Computed values

Within PET-OMat-S (machine-learned potential), Sb₂O₃ (P4̄2₁c, No. 114) is found to have a volume of 19.7 Å^3/atom. Experimentally, Sb2O3 (Fd-3m) has a volume of 17.34 Å³/atom (diffraction).